Simulation summary

r2SCAN-L predicts that Ga2InAuBa [Imm2] has a density of states within about 0.2 eV of the Fermi level of 0.394 states/eV per atom.
optB88-vdW+U gives chalcopyrite GaCuTe2 [I-42d] a computed band gap of 0.6 eV. Experimentally, it has a band gap of 1.23 eV (chalcopyrite).
r2SCAN predicts that BaTl2S2Se2 [Cccm] has a static dielectric constant of 12.
optB88-vdW+U predicts that CrN2 [P63/mmc] has a computed smallest direct gap of 0.321 eV.
TM predicts that Au2In2SnSb [P-4m2] has a volume of 24 Å³/atom.
SG4 predicts that InAu [P4/nmm] has a density of states within about 0.4 eV of the Fermi level of 0.289 states/eV per atom.
PBEsol predicts that ordered Cd0.5Hg0.5Te [R3m] has a lowest optical phonon at the zone centre (negative if imaginary) of 19.16 cm⁻¹.
PBEsol predicts that Ge2Sn [I-4m2] has a volume of 27 Å³/atom.
r2SCAN+SOC gives Au3PdTi2 [P4mm] a density of states within about 0.2 eV of the Fermi level of 0.501 states/eV per atom.
revTPSS gives RuMoCr [Imma] a density of states within about 0.4 eV of the Fermi level of 0.789 states/eV per atom.
evGW0@r2SCAN predicts that TaKAs2 [I-42d] has a computed smallest direct gap of 1.363 eV.
r2SCAN predicts that WAl [P4/nmm] has an elastic Debye temperature of 432.3 K.
LDA gives Ni3N [P-6m2] (on the lattice of Mn3N) a density of states within about 0.2 eV of the Fermi level of 0.879 states/eV per atom, a mean Fermi velocity of 2.123 10⁵ m/s, a spin polarisation near the Fermi level of -27.65 % and a largest spin moment on one atom of 0.397 μB.
GFN1-xTB (tight binding) predicts that GeSi2 [I41/amd] (+2% uniaxial strain along [100]) has a volume of 23 Å³/atom.
PET-OMAD-S (machine-learned potential) predicts that PdZrBa2O6 [Fm-3m] has a bulk modulus of 160 GPa.
WC gives SnIn2GeS4 [P2/m] a density of states within about 0.2 eV of the Fermi level of 0.412 states/eV per atom.
PBEsol predicts that Ga3InP2Sb2 [P-4m2] has a lowest optical phonon at the zone centre (negative if imaginary) of 47.16 cm⁻¹.
SevenNet-l3i5 (machine-learned potential) gives ordered Mg0.75Hg0.25S [Cmmm] (+5.4% shear strain between [100] and [010]) (remark: without LO-TO splitting) a highest zone-center phonon of 275 cm-1.
revPBE0 predicts that NaKS [P4/nmm] (remark: without LO-TO splitting) has a highest zone-center phonon of 204 cm-1.
PBEsol predicts that In2Al2As3Bi [Amm2] (remark: without LO-TO splitting) has a highest zone-center phonon of 334 cm-1.
BLYP predicts that IrLiTe2 [P-3m1] (+6.75% shear strain between [11-20] and [1-100]) has an energy relative to the unstrained cell of 14.74 meV/atom and a shear stress of 2.913 GPa.
r2SCAN predicts that Al4CuAg [P4/mmm] (remark: without LO-TO splitting) has a highest zone-center phonon of 317 cm-1.
PET-OMat-S (machine-learned potential) gives LaNi2In2B [P4/mmm] a lowest optical phonon at the zone centre (negative if imaginary) of -73.30 cm⁻¹.
PET-OMat-S (machine-learned potential) gives A15 SnTa3 a volume of 19 Å³/atom. In the lab, it shows a volume of 18.36 Å³/atom (diffraction).
r2SCAN gives SnAlAgS4 [I-4] (-0.8% biaxial strain in the (001) plane) a lowest optical phonon at the zone centre (negative if imaginary) of 57.85 cm⁻¹, a mean electronic relative permittivity of 5.643, a long-wavelength refractive index (mean over directions) of 2.376 and a birefringence (extraordinary less ordinary index) of -0.025.
PET-OMat-S (machine-learned potential) gives Al3Ti2Hf2 [P6/mmm] a formation energy of -0.4 eV/atom.
PBEsol+SOC gives CuAgF6 [P312] (+3.6% shear strain between [11-20] and [1-100]) (remark: doubtful: a missing or small moment may come from starting with too little spin, or none) a largest spin moment on one atom of 0.000 μB.
optB88-vdW predicts that LiRb2Sb [F-43m] has a computed band gap of 1.0 eV.
LDA+U gives PdO2 [P-3m1] (remark: doubtful: it relaxed to a cell whose proportions differ from the given one's by over 8%) a lowest optical phonon at the zone centre (negative if imaginary) of 512.1 cm⁻¹.
rVV10 gives CoAu2Ba2O2Se2 [I4/mmm] (remark: doubtful: it includes the strain energy of another functional's geometry) a formation energy of -1.2 eV/atom.
PBEsol gives CuRh [Amm2] a lowest optical phonon at the zone centre (negative if imaginary) of 111.5 cm⁻¹, an electron-phonon coupling constant λ of 0.285 and an electrons' mean free path at 300 K of 3.767 nm.
PBEsol gives Ga2PtRhTi2 [P-6m2] a computed band gap of 0.0 eV.